Within DFT (LDA), rocksalt ZrN (space group Fm-3m, No. 225) ((110) biaxial strain, ε = +4.5%) is found to have a density of states within about 0.2 eV of the Fermi energy of 0.331 states/eV per atom and a Fermi-surface average of vF of 9.894 10⁵ m/s.

Within DFT-PBE, Ca2PbBr6 (space group P-3m1) is found to have an elastic modulus C13 of 29.03 GPa, an elastic modulus C33 of 36.33 GPa and an elastic modulus C44 of 19.02 GPa.

SnTiBa2O6 (space group P4/mmm, No. 123) ((001) biaxial strain, ε = +1%) was studied in PET-OMat-S (machine-learned potential), where its atomic volume equals 14.1 Å^3/atom.

Within PBE+U, In2Eu4C (space group I41/amd, No. 141) is found to have a ΔEf of -0.09 eV per atom.

Within DFT-PBE, AlIn3N4 (space group R3m, No. 160) is found to have an atomic volume of 14.7 Å^3/atom.

Within HSE06@PBE, SiGe (space group Pmma, No. 51) ((001) biaxial strain, ε = +1%) (remark: doubtful: the k-mesh, or the interpolation on it, may be too coarse) is found to have a calculated energy band gap of 0.82 eV. Experiment gives Si0.5Ge0.5 (alloy, amorphous) an optical gap of 1.43 eV (film, hydrogenated a-Si,Ge:H, about 50 at.% Ge, magnetron sputtered, Tauc plot).

ScFeGe (space group P-62m) was studied in DFT (LDA), where its density of states within about 0.2 eV of the Fermi energy equals 0.704 states/eV per atom.

Within DFT-PBEsol, GaInN2 (space group P3m1, No. 156) is found to have a calculated Eg^dir of 0.302 eV. In the lab, In0.5Ga0.5N (alloy, wurtzite, P63mc) shows a band gap of 1.75 eV (film, 295 K, optical absorption).

HgCdI4 (space group P-4m2, No. 115) ((001) biaxial strain, ε = -1.5%) was studied in PBE+D3(BJ), where its lowest zone-center optical phonon frequency (negative if imaginary) equals 15.06 cm-1.

Eu2Cu3As4 (space group Ibam) was studied in PBE+U, where its ΔEf equals -0.58 eV per atom.

Within DFT-PBE, Al3YO6 (space group Pm, No. 6) is found to have an average electron effective mass of 0.67 m_e.

Within DFT-PBEsol, Zr2MgO5 (space group Cmcm, No. 63) (remark: doubtful: it includes the strain energy of another functional's geometry) is found to have a ΔEf of -3.32 eV per atom.

PbSnSi2Ge4 (space group I-4, No. 82) ((001) biaxial strain, ε = +1%) was studied in DFT (LDA), where its atomic volume equals 24.2 Å^3/atom.

Within revPBE, CoNiGeSi (space group P21/m) (+1% biaxial strain in the (010) plane) is found to have a density of states within about 0.2 eV of the Fermi energy of 0.426 states/eV per atom, an elastic strain energy of 0.910 meV/atom and an average in-plane normal stress (+ tensile, − compressive) of 0.998 GPa.

Within hybrid DFT (HSE06), a free-standing 2D crystal of WS2 (biaxial in-plane strain ε = -0.75%) is found to have a calculated Eg^dir of 2.399 eV.

Within PBE+D3(BJ), Na2ClBr (space group R-3m, No. 166) is found to have an atomic volume of 23.8 Å^3/atom.